Formula; Space group; Case; Theory; Remark; Result; measured
chalcopyrite CuGaTe2; I-42d, tetragonal; +1.6% (001) biaxial strain, out-of-plane dimension fixed; r2SCAN+D3(BJ)-ATM; -; "ΔE vs. the undeformed cell 5.067 meV per atom; average in-plane stress (tensile positive) 1.842 GPa"; -
GeSi2O6; C2, monoclinic; biaxially strained by +1% in the (100) plane; SevenNet-0+D3(BJ) (machine-learned potential); -; "ΔE vs. the undeformed cell 0.701 meV per atom; average in-plane stress (tensile positive) 0.857 GPa"; -
Cu3Ni3In2Sb2; Pmm2, orthorhombic; -; GGA-PBE; -; N(E) within ~0.2 eV of E_F 0.372 states/eV per atom; -
ZrW5N6; C2/m; -; GGA-PBEsol; -; N(E) within ~0.4 eV of E_F 0.423 states/eV per atom; -
Cd2ZnTe3; I-4m2, tetragonal; uniaxially strained by -1% along [001]; GGA-PBEsol; -; calculated band gap E_g 0.77 eV; -
WMo3Se8; P-6m2, hexagonal; +1.5% [0001]/[11-20] shear strain; PBE+D3(BJ); -; "average nearest-neighbor distance ⟨d_NN⟩ 2.527 Å; shortest bond length from Mo to its first coordination sphere 2.525 Å; longest Mo–X distance (X = first-shell neighbor) 2.527 Å"; -
Hf2NbTiO8; P-42m, tetragonal; -; CHGNet 0.3.0 (machine-learned potential); -; "G_H 49.20 GPa; aggregate Young's modulus Y (VRH) 136.9 GPa; elastic modulus C11 288.4 GPa; elastic modulus C12 178.1 GPa; elastic modulus C13 152.1 GPa; elastic modulus C33 355.4 GPa"; -
w-BN; -; biaxially strained by +3% in the (0001) plane; PBE0@PBE; -; calculated direct gap E_g,dir 10.14 eV; BN (hexagonal layered, P63/mmc): smallest direct gap 6.36 eV (film, 300 K, photocurrent excitation spectroscopy)
Fe3Se4; C2/m, monoclinic; biaxially strained by -1.6% in the (010) plane; CHGNet 0.3.0 (machine-learned potential); -; mean atomic volume 16.2 Å^3/atom; unstrained Fe3Se4 (C2/m): volume 17.70 Å³/atom (diffraction)
GeSb2Te4; -; nanosheet; rev-vdW-DF2; doubtful; EA 4.47 eV; -
CaMn2Si4O12; C2, monoclinic; -; r²SCAN; -; net spin moment 0.42 μB per atom; -
MoSb; P-6m2, hexagonal; -; GGA-PBE; -; mean atomic volume 20.0 Å^3/atom; -
TaNb2AsO10; Amm2, orthorhombic; -; GGA-PBE; without LO-TO splitting; maximum zone-center phonon frequency (no LO-TO splitting) 962 cm-1; -
Nb3Co3Ge2Si; P-62m, hexagonal; -; GGA-PBEsol; -; "ρ 8.560 g/cc; average nearest-neighbor distance ⟨d_NN⟩ 2.440 Å; lattice parameter a 6.198 Å; c 3.667 Å; ⟨d⟩ from the Nb site to its 15 NNs 2.878 Å"; -
Sn2S3Se; Cm, monoclinic; external pressure of 6 GPa; HSE06@PBE; -; calculated band gap E_g 1.25 eV; -
MnS; P63/mmc, hexagonal; -; PW91; -; largest single-site spin moment (m_max) 2.847 μB; MnS (α, Fm-3m): ordered moment 5 μB (for Mn, 4.2 K)
Ge3Si; P-6m2; +3% uniaxial strain along [0001]; GFN1-xTB (tight binding); -; "ΔE vs. the undeformed cell 7.334 meV per atom; uniaxial stress (tension positive) 3.246 GPa"; -
TaCr2; Fd-3m; -; GGA-PBE; -; mean atomic volume 13.9 Å^3/atom; TaCr2 (P63/mmc): volume 14.11 Å³/atom (diffraction)
Cu3Au-type PaIr3; -; biaxially strained by +2.4% in the (001) plane; PET-MAD-S 1.6 (machine-learned potential); -; "ΔE vs. the undeformed cell 26.13 meV per atom; average in-plane stress (tensile positive) 9.757 GPa"; -
LuBiTi2O6; P4/mmm, tetragonal; -; GGA-PBEsol; -; N(E) within ~0.2 eV of E_F 0.588 states/eV per atom; -
Au3Se2; P-421m, tetragonal; -; AM05; doubtful: it includes the strain energy of another functional's geometry; heat of formation 0.15 eV atom⁻¹; -
AlB7N8; Cm; at 2 GPa; HSE06@PBE; -; calculated band gap E_g 3.18 eV; -
Al5P2As3; R3m, rhombohedral; -; HSE; -; calculated band gap E_g 2.09 eV; -
NiPS3; C2/m, monoclinic; biaxially strained by -1% in the (001) plane; rev-vdW-DF2; doubtful; CBM effective mass 1.07 m0; -